Simulation summary

Task: estimate the HSE result for CaZn7O8 (space group P3m1).
Answer: high-frequency dielectric constant 3.67, index of refraction (n) 1.92, double refraction 0.006, sub-bandgap reflectance 0.099 and αe 22.3 Å³ per formula unit

Q: What does HSE give for Y2(CO3)3 (space group I213)?
A: The high-frequency dielectric constant is 2.56, the index of refraction (n) is 1.60, the double refraction is 0.000, the sub-bandgap reflectance is 0.053 and the αe is 15.5 Å³ per formula unit.

Q: What does HSE give for Ca1 O8 V2 Zr1 (space group I-4m2)?
A: The high-frequency dielectric constant is 4.13, the index of refraction (n) is 2.03, the double refraction is 0.209, the sub-bandgap reflectance is 0.116 and the αe is 18.4 Å³ per formula unit.

Task: estimate the HSE result for Bi3 Cl1 O4 (space group C2/c).
Answer: high-frequency dielectric constant 4.73, index of refraction (n) 2.18, double refraction 0.053, sub-bandgap reflectance 0.137 and αe 20.2 Å³ per formula unit

Task: estimate the r2SCAN and r2SCAN+rVV10 result for NbN2F5 (space group Imm2).
Answer: high-frequency dielectric constant 2.08, ionic permittivity 1.51, index of refraction (n) 1.44, double refraction 0.058, sub-bandgap reflectance 0.033 and αe 8.10 Å³ per formula unit

Task: estimate the r2SCAN+U and HSE06 result for hexagonal FeInO3 (space group P63/mmc).
Answer: high-frequency dielectric constant 4.74, ionic permittivity 9.56, index of refraction (n) 2.18, double refraction 0.008, sub-bandgap reflectance 0.137 and αe 7.83 Å³ per formula unit

Task: estimate the r2SCAN and r2SCAN+rVV10 result for F8 Ge1 Sn2 (space group C2/m) (remark: has imaginary modes).
Answer: high-frequency dielectric constant 2.74, index of refraction (n) 1.65, double refraction 0.047, sub-bandgap reflectance 0.061, αe 15.0 Å³ per formula unit and max. polar LO freq. 647 cm⁻¹

Task: estimate the r2SCAN and r2SCAN+rVV10 result for As1 K1 Zn1 (space group P-6m2).
Answer: high-frequency dielectric constant 8.24, ionic permittivity 3.30, index of refraction (n) 2.87, double refraction 1.200, sub-bandgap reflectance 0.234 and αe 13.1 Å³ per formula unit

Q: What does HSE give for Ag5 Bi1 F8 (space group I-4m2)?
A: The high-frequency dielectric constant is 3.31, the index of refraction (n) is 1.82, the double refraction is 0.054, the sub-bandgap reflectance is 0.085 and the αe is 21.6 Å³ per formula unit.

Task: estimate the r2SCAN and r2SCAN+rVV10 result for HfTe2S6 (space group C2/m) (remark: has imaginary modes).
Answer: high-frequency dielectric constant 11.5, index of refraction (n) 3.40, double refraction 1.600, sub-bandgap reflectance 0.297, αe 40.7 Å³ per formula unit and max. polar LO freq. 317 cm⁻¹

Q: What does HSE give for 18H-carborundum?
A: The high-frequency dielectric constant is 6.46, the index of refraction (n) is 2.54, the double refraction is 0.044, the sub-bandgap reflectance is 0.190 and the αe is 3.18 Å³ per formula unit.
As measured, SiC (phase not stated) has an electronic permittivity of 6.7 (table mostly at 300 K). As measured, SiC (α (4H or 6H)) has a size of the birefringence of 0.043 (single crystal, at 589 nm). As measured, SiC (α, wurtzite, P63mc) has a refractive index of 2.7 (at 420 nm, close to bandgap wavelength).

Task: estimate the r2SCAN+U and HSE06 result for InCr(BO3)2 (space group R-3).
Answer: high-frequency dielectric constant 3.66, ionic permittivity 4.88, index of refraction (n) 1.91, double refraction 0.115, sub-bandgap reflectance 0.098 and αe 10.7 Å³ per formula unit

Task: estimate the HSE result for BaPtRhO6 (space group P312).
Answer: high-frequency dielectric constant 15.1, index of refraction (n) 3.89, double refraction 2.161, sub-bandgap reflectance 0.349 and αe 26.9 Å³ per formula unit

Q: What does r²SCAN give for Ca1 Hf1 S6 Sc2 (space group R3)?
A: The high-frequency dielectric constant is 6.80, the ionic permittivity is 12.9, the index of refraction (n) is 2.61, the double refraction is 0.021, the sub-bandgap reflectance is 0.199 and the αe is 35.0 Å³ per formula unit.

Q: What does r2SCAN and r2SCAN+rVV10 give for BN (space group P-6m2)?
A: The high-frequency dielectric constant is 3.89, the ionic permittivity is 1.36, the index of refraction (n) is 1.97, the double refraction is 0.486, the sub-bandgap reflectance is 0.107 and the αe is 2.07 Å³ per formula unit.
Experiment gives BN (hexagonal layered (hBN), P63/mmc) a size of the birefringence of 0.9 (single crystal, at 250 nm, optically negative, imaging spectroscopic ellipsometry). Experiment gives BN (phase not stated) an electronic permittivity of 4.5 (optical dielectric constant) and a refractive index of 2.117 (at 589 nm, cation coordination 4, mean if anisotropic).

Q: What does r²SCAN give for C4 La1 N8 Rb1 Si1 (space group I-4)?
A: The high-frequency dielectric constant is 3.07, the ionic permittivity is 7.00, the index of refraction (n) is 1.75, the double refraction is 0.202, the sub-bandgap reflectance is 0.075 and the αe is 24.3 Å³ per formula unit.

Task: estimate the r2SCAN+U and HSE06 result for Fe2 O7 V2 (space group C2/m).
Answer: high-frequency dielectric constant 5.42, ionic permittivity 35.2, index of refraction (n) 2.33, double refraction 0.125, sub-bandgap reflectance 0.159 and αe 19.2 Å³ per formula unit

Q: What does HSE give for As6 Ba2 O11 (space group P1)?
A: The high-frequency dielectric constant is 3.52, the index of refraction (n) is 1.88, the double refraction is 0.147, the sub-bandgap reflectance is 0.093 and the αe is 35.0 Å³ per formula unit.

Task: estimate the r2SCAN+U and HSE06 result for La1 O9 Sr2 V3 (space group C2/m) (remark: has imaginary modes).
Answer: high-frequency dielectric constant 6.33, index of refraction (n) 2.52, double refraction 0.270, sub-bandgap reflectance 0.186, αe 26.7 Å³ per formula unit and max. polar LO freq. 824 cm⁻¹

Q: What does HSE give for Na5 O6 Re1 (space group C2/m)?
A: The high-frequency dielectric constant is 3.22, the index of refraction (n) is 1.79, the double refraction is 0.023, the sub-bandgap reflectance is 0.081 and the αe is 14.4 Å³ per formula unit.

Task: estimate the HSE result for Cl8 Cr1 Li5 (space group Cmmm).
Answer: high-frequency dielectric constant 2.98, index of refraction (n) 1.73, double refraction 0.039, sub-bandgap reflectance 0.071 and αe 25.2 Å³ per formula unit

Q: What does r²SCAN give for SrHfTeO6 (space group P-31c)?
A: The high-frequency dielectric constant is 3.34, the ionic permittivity is 7.02, the index of refraction (n) is 1.83, the double refraction is 0.211, the sub-bandgap reflectance is 0.086 and the αe is 13.9 Å³ per formula unit.

Task: estimate the r2SCAN and HSE06 result for Bi13 O20 (space group I23).
Answer: high-frequency dielectric constant 5.64, ionic permittivity 53.7, index of refraction (n) 2.38, double refraction 0.000, sub-bandgap reflectance 0.166 and αe 79.7 Å³ per formula unit

Task: estimate the HSE result for CaYGa3O7 (space group Cmm2).
Answer: high-frequency dielectric constant 3.25, index of refraction (n) 1.80, double refraction 0.031, sub-bandgap reflectance 0.082 and αe 16.2 Å³ per formula unit